beta-LiGaO2: theory against experiment

Electronic dielectric constant. Calculations give 3.11 with r2SCAN, on the r2SCAN+rVV10 structure, 3.33 with PBE, 3.11 with r2SCAN, on the r2SCAN+D4 structure, 2.96 with r2SCAN shifted to the HSE06 gap, 3 with HSEsol, 3.31 with revPBE+D3, 3.33 with PBEsol, 3.28 with BLYP, 2.98 with HSE06, 2.98 with PBE0, 3.11 with r2SCAN, 3.34 with LDA, 3.17 with r2SCAN with independent particles and r2SCAN's gap, on the r2SCAN structure and 3.34 with PBE+D3. In the lab it is 3.017 (along c, ellipsometry), 2.93 (along b, by spectroscopic ellipsometry), 2.9 (along b, spectroscopic ellipsometry) and 2.931 (along b, ellipsometry).